First-principles data

At the MACE-MPA-0 (machine-learned potential) level, half-Heusler BiPtLu shows an atomic volume of 24.4 A^3/atom.

According to MACE-MPA-0+D3(BJ) (machine-learned potential), AlScLa₂O₆ (space group #148) has an atomic volume of 12.0 A^3/atom.

At the SevenNet-l3i5 (machine-learned potential) level, elpasolite CoNaRb₂F₆ shows an atomic volume of 15.2 A^3/atom.

According to PBEsol, TiOF (space group #166) has an atomic volume of 9.9 A^3/atom.

According to LDA, Ga₂AlIn₉N₁₂ (space group #157) has an atomic volume of 14.2 A^3/atom.

Experimentally, Rb2SnCl6 (Fm-3m) has a volume of 28.94 Å³/atom (diffraction). According to MACE-MPA-0 (machine-learned potential), vacancy-ordered double perovskite Rb2SnCl6 (space group Fm-3m) has an atomic volume of 31.5 A^3/atom.

According to MACE-MPA-0 (machine-learned potential), PbAu₂BaO₄ (space group #12) has an atomic volume of 20.1 A^3/atom.

At the LDA level, zinc-blende GeC shows an atomic volume of 11.4 A^3/atom.

At the PBEsol level, Ga₂InP₃ (space group #8) shows an atomic volume of 21.8 A^3/atom.

According to PBE, K₂NO₈I (space group #119) has an atomic volume of 18.3 A^3/atom.

At the PBE level, Si6CSn2Ge3 (space group Cm) shows an atomic volume of 21.2 A^3/atom.

When GaF3 (R-3c) is measured, the volume is 11.77 Å³/atom (293 K, diffraction). According to revPBE+D3(BJ), alpha-GaF₃ has an atomic volume of 12.1 A^3/atom.

At the PET-OMat-S (machine-learned potential) level, Cu₄Co (space group #12) shows an atomic volume of 11.6 A^3/atom.

According to PBEsol, Sn₄SSe₂Te (space group #47) has an atomic volume of 26.7 A^3/atom.

According to PET-OMat-S (machine-learned potential), MgTiCu2 (space group P4/mmm) has an atomic volume of 15.1 A^3/atom.

At the PBEsol level, GaIn₃AsP₃ (space group #6) shows an atomic volume of 24.7 A^3/atom.

According to SevenNet-l3i5 (machine-learned potential), W2Ni3Si (space group P63/mmc) has an atomic volume of 12.3 A^3/atom.

According to SevenNet-0+D3(BJ) (machine-learned potential), CdZnMg₁₀O₁₂ (space group #2) has an atomic volume of 9.7 A^3/atom.

As measured, TaCuS3 (Pnma) has a volume of 19.80 Å³/atom (diffraction). At the PBEsol level, TaCuS₃ (space group #62) shows an atomic volume of 19.1 A^3/atom.

At the r²SCAN level, CaSr₃ (space group #194) shows an atomic volume of 53.3 A^3/atom.

According to MACE-MPA-0 (machine-learned potential), SnPr₂Ge₂ (space group #127) has an atomic volume of 25.5 A^3/atom.

According to PET-OMat-S (machine-learned potential), TiRuO4 (space group Cmmm) has an atomic volume of 10.8 A^3/atom.

Experimentally, PdSb2 (Pa-3) has a volume of 22.45 Å³/atom (diffraction). According to SevenNet-0 (machine-learned potential), PdSb2 (space group Pa-3) has an atomic volume of 23.7 A^3/atom.

According to PBEsol, AuCl (space group #141) has an atomic volume of 24.7 A^3/atom.

In experiments on PbTlI3 (Cmcm), the volume is 40.81 Å³/atom (diffraction). According to PET-MAD-S 1.6 (machine-learned potential), PbTlI₃ (space group #63) has an atomic volume of 42.2 A^3/atom.

According to SevenNet-0 (machine-learned potential), Re₂WMo₅ (space group #115) has an atomic volume of 15.9 A^3/atom.

According to PET-OMAD-S (machine-learned potential), Pb₂SrCs₃Cl₉ (space group #164) has an atomic volume of 35.7 A^3/atom.

According to PBE+D4, Bi₂Te₂Se (space group #166) has an atomic volume of 31.9 A^3/atom.

According to PBEsol, KTlTiF6 (space group P3m1) has an atomic volume of 15.4 A^3/atom.

When CrVO4 (Cmcm) is measured, the volume is 11.38 Å³/atom (diffraction). According to PBEsol, orthorhombic CrVO4 (space group Cmcm) has an atomic volume of 11.4 A^3/atom.

According to MACE-MPA-0 (machine-learned potential), Zn₃CdMgO₅ (space group #8) has an atomic volume of 13.2 A^3/atom.

At the PBEsol level, Ga₃Sc₂Y₂N₇ (space group #44) shows an atomic volume of 11.4 A^3/atom.